DFT results

DFT (r2SCAN) predicts that monoclinic ordered In₀.₅Al₀.₅Te in C2/m has an atomic volume of 28.7 A^3/atom.
N12 predicts that orthorhombic ordered CdS₀.₈Se₀.₂ in Imm2 (remark: doubtful: it includes the strain energy of another functional's geometry) has a formation enthalpy of -0.55 eV atom⁻¹.
r2SCAN-L gives L21 AlCu₂Ti (+2% equibiaxial strain in (110)) an atomic volume of 13.8 A^3/atom. Experimentally, unstrained AlCu2Ti (Fm-3m) has a volume of 13.66 Å³/atom (diffraction).
DFT (r2SCAN) predicts that rhombohedral ZnHg₂MgTe₄ in R3m (remark: without LO-TO splitting) has an ω_max(Γ) of 260 1/cm.